When Ti3MoMn4 (Fmmm) is calculated with SevenNet-0 (machine-learned potential), the G_Hill is 59.68 GPa, the aggregate Young's modulus Y (VRH) is 162.0 GPa, the Hill-averaged Poisson ratio is 0.357, the isotropic aggregate VP is 6.122 km s⁻¹, the vt (polycrystal) is 2.884 km s⁻¹ and the ΘD (elastic) is 408.0 K. When magnesium lanthanum yttrium oxide (Mg₂La₃YO₈) (Amm2) is calculated with MACE-MPA-0 (machine-learned potential), the E_form is -3.28 eV per atom. We ran r²SCAN on InPd₂RuMg₃Ge₂ (Amm2) and found that its density of states within about 0.2 eV of the Fermi energy is 0.400 states/eV per atom, its G_Hill is 38.71 GPa, its aggregate Young's modulus Y (VRH) is 103.5 GPa, its Hill-averaged Poisson ratio is 0.336, its isotropic aggregate VP is 4.705 km s⁻¹ and its vt (polycrystal) is 2.337 km s⁻¹. We ran rev-vdW-DF2 on ZnSc2Se4 (R3m) and found that its E_form is -1.26 eV per atom. We ran HSE06 on W₂CoAg intermetallic (Pmm2) (at 4 gigapascals) and found that its calculated energy gap is 0.00 eV. When indium gallium aluminum arsenide (InGa₂Al₃As₆) (P3m1) is calculated with GFN1-xTB (tight binding), the mean atomic volume is 22.9 Å³ per atom. When Ge3Si4C3 (Cm) (at 4 GPa) is calculated with r²SCAN, the mean atomic volume is 13.9 Å³ per atom. We ran HSE06 on cesium magnesium hydride (Cs₂MgH₄) (I4/mmm) and found that its mean atomic volume is 19.8 Å³ per atom. In the lab, Cs2MgH4 (Pnma) shows a volume of 23.59 Å³/atom (diffraction). We ran MACE-MPA-0 (machine-learned potential) on Pt₂Pd₂Ni₅ intermetallic (C2/m) and found that its mean atomic volume is 13.1 Å³ per atom. We ran HSE03 on iridium cobalt nickel silicide (IrCoNi₂Si₈) (R3̄m) (at 6 gigapascals) and found that its calculated energy gap is 0.00 eV. We ran AM05 on iron palladium boride (FePd₃B₄) (Pmm2) (uud state) (remark: doubtful) and found that its ΔE vs. the FM-start solution is -0.073 meV per Fe atom. We ran HSE06+D3(BJ) on TaF₃Br (C2/m) and found that its calculated energy gap is 2.92 eV. We ran PBEsol+DMFT on TaNbW₂Co₈ intermetallic (P3m1) and found that its long-time d-shell moment in the paramagnet (maximum over sites) is 0.288 Bohr magnetons, its largest instantaneous d-shell moment m_inst is 1.737 Bohr magnetons and its mass enhancement m*/m is 1.364. We ran HSE06+D3(BJ) on Al₄S₂Se₃Te (Pm) and found that its calculated energy gap is 0.65 eV. When magnesium palladium platinum germanide (MgPdPtGe₂) (I4̄m2) is calculated with r2SCAN+SOC, the E_form is -0.37 eV per atom. When Fe₂Cu₂TeO₆ (C2/m) is calculated with HSE06, the mean atomic volume is 11.8 Å³ per atom.